formula & space group & case & functional & result & expt. \\
\hline
ScFe$_2$ & Fd$\bar{3}$m & - & SevenNet-0 (machine-learned potential) & average volume per atom 14.0 A^3/atom & volume = 14.53 Å³/atom (diffraction) \\
K$_2$TaBiO$_6$ & P4/mmm & - & revTPSS & average volume per atom 13.9 A^3/atom & - \\
In$_2$Ga$_2$SeTe$_3$ & Fmm2 & +3% biaxial strain in the (100) plane & r²SCAN & CBM effective mass 0.21 m_e & - \\
BaGd & Pm$\bar{3}$m & -1% biaxial strain in the (001) plane & PBE & average Fermi velocity 1.909 10⁵ m/s; largest local spin magnetic moment μ$_{spin}$ 7.111 μ_B & - \\